Computed values

| compound | symmetry | case | functional | remark | highest Γ-point phonon frequency [cm-1] | experiment |
|---|---|---|---|---|---|---|
| calcium zirconium trioxide (CaZrO3) | Cm, monoclinic | - | rigid-ion Morse (force field) | without LO-TO splitting | 826 | - |
| SnSi3 | P-4m2 | +2.25% uniaxial strain along [110], other dimensions held | PET-OMat-S (machine-learned potential) | without LO-TO splitting | 432 | - |
| beta-tridymite silicon(IV) oxide | P6_3/mmc, hexagonal | +1.6% [0001] uniaxial strain | RPBE | without LO-TO splitting | 1190 | unstrained SiO2 (P42/mnm): highest zone-centre phonon = 966.2 cm⁻¹ (Raman) |
| AuCoNdSi3 | P-6m2, hexagonal | - | MACE-MPA-0 (machine-learned potential) | not the ground state; without LO-TO splitting | 386 | - |
| AlInSb2 | P-4m2, tetragonal | +1.6% [001] uniaxial strain | PBE+D4 | without LO-TO splitting | 312 | - |
| MoSeTe | P-6m2, hexagonal | (0001)-plane biaxial strain: -4.5%, cell clamped out of plane | DFT-LDA | without LO-TO splitting | 355 | - |
| CuLu3S3Te2 | P-62m, hexagonal | - | DFT (PBEsol) | without LO-TO splitting | 372 | - |
| Mn3NiCu2Al6 | P2/m | - | SevenNet-0 (machine-learned potential) | without LO-TO splitting | 346 | - |
| ILiO4 | I4_1/a, tetragonal | - | PBEsol+D3 | without LO-TO splitting | 707 | - |
| fluorite-type CoSi2 | Fm-3m | -1% biaxial strain in the (001) plane | GFN1-xTB (tight binding) | without LO-TO splitting | 346 | - |
| boron monoarsenide (BAs) | P6_3/mmc, hexagonal | +3% [11-20] uniaxial strain | DFT-LDA | without LO-TO splitting | 820 | unstrained BAs (zinc blende, F-43m): highest zone-centre phonon = 698 cm⁻¹ (single crystal, 294 K, Raman spectroscopy) |
| CdHgSTe | P3m1, trigonal | biaxial ε_∥ = -0.8%, (0001) plane | DFT (PBE) | without LO-TO splitting | 240 | - |
| AuCl6CsInRb | F-43m, cubic | - | PET-MAD-S 1.6 (machine-learned potential) | without LO-TO splitting | 281 | - |
| BiSbSeTe2 | - | free-standing 2D crystal, biaxial in-plane strain ε = +1% | PET-OMAD-S (machine-learned potential) | without LO-TO splitting | 178 | - |
| RuSi2 | Fm-3m | on the lattice of CoSi2 | CHGNet 0.3.0 (machine-learned potential) | without LO-TO splitting | 175 | - |
| TiO2 | Fd-3m | +2.25% biaxial strain in the (001) plane | DFT-LDA | without LO-TO splitting | 996 | unstrained TiO2 (rutile, P42/mnm): highest zone-centre phonon = 826 cm⁻¹ (Raman-active B2g mode) |
| AlN2Y | P-6m2, hexagonal | - | DFT-LDA | without LO-TO splitting | 669 | - |
| O5SbTa | Pm, monoclinic | - | DFT (PBE) | without LO-TO splitting | 847 | - |
| anhydrous calcium sulfate (CaSO4) | F-43m, cubic | +2% [111] uniaxial strain | r2SCAN meta-GGA | without LO-TO splitting | 1124 | unstrained CaSO4 (Cmcm): highest zone-centre phonon = 1160 cm⁻¹ (Raman) |
| CdHgSSe | R3m, rhombohedral | - | DFT-LDA | without LO-TO splitting | 265 | - |
| O6SbSr2V | P4/mmm, tetragonal | - | PET-OMat-S (machine-learned potential) | without LO-TO splitting | 721 | - |
| zinc-blende mercury(II) selenide | F-43m, cubic | - | MACE-MPA-0 (machine-learned potential) | without LO-TO splitting | 104 | highest zone-centre phonon = 133 cm⁻¹ (90 K, Raman scattering) |
| EuHfKO6W | F-43m, cubic | - | SevenNet-0 (machine-learned potential) | without LO-TO splitting | 820 | - |
| zinc-blende SiGe | F-43m | +1.2% biaxial strain in the (110) plane | DFT (PBEsol) | without LO-TO splitting | 402 | Si0.5Ge0.5 (diamond-type random alloy, Fd-3m): highest zone-centre phonon = 490 cm⁻¹ (film, 300 K, Raman scattering) |